Computed values

HgTe [P3221]
functional: HSE06
volume: 33 Å³ per atom
experiment: HgTe (F-43m): volume 33.85 Å³/atom (diffraction)

trigonal PdAuIn<sub>2</sub> intermetallic [P-3m1]
functional: OFR2
volume: 21 Å³ per atom

orthorhombic Ru<sub>2</sub>Cu<sub>2</sub>Zn<sub>3</sub>Cd intermetallic [Fmmm]
functional: r²SCAN+SOC
volume: 14 Å³ per atom

orthorhombic cesium indium antimonide (Cs<sub>2</sub>InSb) [Amm2]
functional: revTPSS
volume: 49 Å³ per atom

orthorhombic Zr<sub>2</sub>Na<sub>2</sub>RbCsO<sub>6</sub> [Amm2]
functional: HSE06
volume: 17 Å³ per atom

3R-tantalum(IV) sulfide, -1% uniaxial strain along [0001]
functional: r²SCAN+D3(BJ)
volume: 19 Å³ per atom
experiment: unstrained TaS2 (Fmm2): volume 35.06 Å³/atom (diffraction)

rhombohedral zinc gallium aluminum oxide (Zn<sub>3</sub>GaAlO<sub>6</sub>) [R3m]
functional: r²SCAN+D4
volume: 11 Å³ per atom

tetragonal MgRbH<sub>2</sub>F [P4/mmm]
functional: HSE06
volume: 14 Å³ per atom

monoclinic CaY<sub>3</sub>Pt<sub>4</sub>Cd<sub>2</sub> intermetallic [C2]
functional: PET-OMAD-S (machine-learned potential)
volume: 21 Å³ per atom

orthorhombic CoAsS (cobalt arsenic sulfide) [Pca2<sub>1</sub>]
functional: PET-OMat-S+D3(BJ) (machine-learned potential)
volume: 14 Å³ per atom
experiment: volume 14.49 Å³/atom (diffraction)

hexagonal AgAlO<sub>2</sub> (silver aluminum oxide) [P6<sub>3</sub>/mmc], +2.25% uniaxial strain along [1-100]
functional: PET-OMAD-S+D3(BJ) (machine-learned potential)
volume: 11 Å³ per atom
experiment: unstrained AgAlO2 (P63/mmc): volume 11.09 Å³/atom (diffraction)

Ba2Cu [P-3m1]
functional: SOGGA
volume: 44 Å³ per atom

tetragonal TiMo<sub>5</sub>Ir<sub>2</sub> intermetallic [P-4m2]
functional: MACE-MPA-0 (machine-learned potential)
volume: 15 Å³ per atom

GeSiC2 [P-4m2]
functional: WC
volume: 11 Å³ per atom

TiNiPd2 [P4/mmm], at 6 GPa
functional: EAM (force field)
volume: 14 Å³ per atom

rhombohedral ordered In<sub>0.2</sub>Al<sub>0.8</sub>P [R3m], at 1.5 GPa
functional: r2SCAN
volume: 21 Å³ per atom